Measurements on MoN (phase not stated) find a formation enthalpy of -17 kcal/mol, or -0.369 eV/atom. At the SevenNet-0 (machine-learned potential) level, MoN in P6_3/mmc, no. 194 shows a formation energy per atom of -0.44 eV/atom. At the PW91 level, ordered Sn0.25Si0.25Ge0.5 in Pm, no. 6 (+0.75% equibiaxial strain in (100)) shows a calculated bandgap of 0.00 eV. At the DFT-PBE level, O8SiTi3 in C2/m, no. 12 shows a mean bond length between the Ti site and its 6 nearest neighbours of 1.970 Å. According to PET-OMat-S (machine-learned potential), Fe3Ni2 in P4/mmm, no. 123 (-2.4% equibiaxial strain in (001)) has a strain energy of 9.937 meV per atom and an average in-plane stress (tensile positive) of -5.037 GPa. Measurements on NiTe (P63/mmc) find a volume of 18.15 Å³/atom (diffraction). At the DFT (LDA) level, NiTe in R-3m, no. 166 shows a V/N of 18.9 A^3/atom. At the WC level, gamma-TiH in P42/mmc (+2.4% biaxial strain in the (001) plane, other dimensions held) shows a lowest Γ-point phonon frequency excluding acoustic modes (imaginary reported as negative) of 189.1 cm^-1. According to DFT-r2SCAN, Mo5Ti in P4/mmm, no. 123 (+2% axial strain in the [100] direction) (remark: doubtful: the k-mesh, or the interpolation on it, may be too coarse) has a N(E) within ~0.2 eV of E_F of 0.494 states/eV per atom. According to PET-OMat-S (machine-learned potential), Ru5Ni3 in Pmm2 has a formation energy per atom of 0.13 eV/atom. According to Tersoff (force field), GeSi11 in Cm, no. 8 has a V/N of 20.2 A^3/atom. At the PET-OMat-S (machine-learned potential) level, CoIrRuTa in Pmmm, no. 47 (+2.4% axial strain in the [010] direction) shows a strain energy of 5.993 meV per atom and a uniaxial stress σ (positive in tension) of 5.596 GPa. When Rb (bc cubic, Im-3m) is measured, the density is 1.53 g/cm³ (293 K). At the DFT-PBE level, Rb in I4_1/amd, no. 141 shows a lattice parameter a of 4.732 Å, a lattice parameter c of 17.09 Å, a density of 1.483 g/cm^3, a mean NN distance of 4.732 Å and a shortest interatomic distance involving Rb of 4.732 Å. Measurements on CdO3Si (P21/c) find a band gap of 5.1 eV (powder, 10 K, synchrotron UV-VUV luminescence excitation edge). According to SCAN, CdO3Si in Cm, no. 8 has a calculated bandgap of 1.22 eV.